First-principles data

MACE-MPA-0 (machine-learned potential) predicts that Co1 Ni1 Ru2 Si8 (R3m) (remark: without LO-TO splitting) has a highest zone-center phonon of 359 cm-1.
PET-OMAD-S (machine-learned potential) gives B1 Ga7 P8 (Pm) (remark: without LO-TO splitting) a highest zone-center phonon of 621 cm-1.
PBE gives Na1 P1 Sn1 (P6_3mc) (biaxial ε_∥ = +1%, (10-10) plane) (remark: without LO-TO splitting) a highest zone-center phonon of 306 cm-1.
PBE gives gamma''-FeN (biaxial ε_∥ = +1%, (001) plane) (remark: without LO-TO splitting) a highest zone-center phonon of 628 cm-1.
PET-OMAD-S (machine-learned potential) gives Sb2Ga2N3As (Cm) (remark: without LO-TO splitting) a highest zone-center phonon of 727 cm-1.
PBEsol predicts that Ag2 Al1 Ga1 S4 (I-4) (remark: without LO-TO splitting) has a highest zone-center phonon of 425 cm-1.
PBE predicts that zinc blende HgO (remark: doubtful; without LO-TO splitting) has a highest zone-center phonon of 163 cm-1.
PBE predicts that rock salt ScN (Fm-3m) (remark: without LO-TO splitting) has a highest zone-center phonon of 283 cm-1. As measured, ScN (Fm-3m) has a highest zone-centre phonon of 340.7 cm⁻¹ (film, spectroscopic ellipsometry).
PBEsol gives Br1 Cd1 Cs1 I2 (Pmmm) (+1.2% strain applied along the [010] axis) (remark: without LO-TO splitting) a highest zone-center phonon of 145 cm-1.
SevenNet-0 (machine-learned potential) gives ordered CoGe0.625Si0.375 (R3) (remark: without LO-TO splitting) a highest zone-center phonon of 376 cm-1.
PET-OMat-S (machine-learned potential) predicts that Hf1 N4 Sn2 (Pm) (remark: without LO-TO splitting) has a highest zone-center phonon of 795 cm-1.
PET-OMat-S (machine-learned potential) predicts that a two-dimensional structure of ordered PbS0.5Se0.5 (in-plane uniaxial ε = -2%, ⊥ shortest lattice translation) (remark: without LO-TO splitting) has a highest zone-center phonon of 236 cm-1.
SevenNet-l3i5 (machine-learned potential) gives Eu3 Ga1 (Fm-3m) (remark: without LO-TO splitting) a highest zone-center phonon of 76 cm-1.
PET-MAD-S 1.6 (machine-learned potential) predicts that a sheet of TiSe2 (remark: without LO-TO splitting) has a highest zone-center phonon of 313 cm-1.
PET-OMAD-S+D3(BJ) (machine-learned potential) gives Ga4 S2 Se1 Te1 (P3m1) (biaxial ε_∥ = -3.6%, (0001) plane) (remark: without LO-TO splitting) a highest zone-center phonon of 351 cm-1.
Tersoff (force field) predicts that ordered Ge0.625Si0.375 (P3m1) (-2.4% strain applied along the [11-20] axis) (remark: without LO-TO splitting) has a highest zone-center phonon of 513 cm-1.
SevenNet-l3i5+D3(BJ) (machine-learned potential) predicts that NaLiAl2O4 (C2/m) (+1.2% shear strain between [001] and [010]) (remark: without LO-TO splitting) has a highest zone-center phonon of 687 cm-1.
PBE+D3(BJ) gives Sb2 Te3 (R-3m) (biaxial ε_∥ = +1%, (0001) plane) (remark: without LO-TO splitting) a highest zone-center phonon of 164 cm-1. Measurements on unstrained Sb2 Te3 (rhombohedral, R-3m) find a highest zone-centre phonon of 165 cm⁻¹ (Raman spectroscopy).
PET-OMat-S (machine-learned potential) predicts that Co1 Ga2 (P4/mmm) (lattice fixed to that of AgGa2) (remark: without LO-TO splitting) has a highest zone-center phonon of 139 cm-1.
SevenNet-0 (machine-learned potential) gives Ru2Co3Ag5 (P-6m2) (remark: without LO-TO splitting) a highest zone-center phonon of 309 cm-1.
LDA gives Ru1 Ti1 (Pm-3m) (lattice fixed to that of RuAl) (remark: without LO-TO splitting) a highest zone-center phonon of 269 cm-1.
PBE gives P1 Sb1 Sn1 Zn1 (Pmm2) (remark: without LO-TO splitting) a highest zone-center phonon of 286 cm-1.
SevenNet-l3i5 (machine-learned potential) predicts that S6 Si1 Zn4 (Cc) (remark: without LO-TO splitting) has a highest zone-center phonon of 546 cm-1.
PET-MAD-S 1.6 (machine-learned potential) gives CdI2-type PdTe2 (under 8 GPa) (remark: without LO-TO splitting) a highest zone-center phonon of 197 cm-1.